Crystal  Space group  Method  Result  lab value
AgCu₂AsTe₄  I4̄2m  r²SCAN+SOC  V/N 28 Å³ per atom  -
In₂Ga₃BP₆  Pmm2  GFN1-xTB (tight binding)  lowest ω_opt(Γ) (< 0 if imaginary) 42.72 cm-1  -
ZrZn₂  P6₃/mmc  WC  V/N 16 Å³ per atom  ZrZn2 (Fd-3m): volume = 16.86 Å³/atom (diffraction)
Ge3C  P-4m2  r2SCAN meta-GGA  average DOS within approximately ±0.4 eV of the Fermi level 0.080 states/eV per atom; maximum phonon frequency at Γ (simulation cell) 561.1 cm-1; alloy formation energy referenced to the Fd3̄m phases of germanium and carbon 526.2 meV/atom  -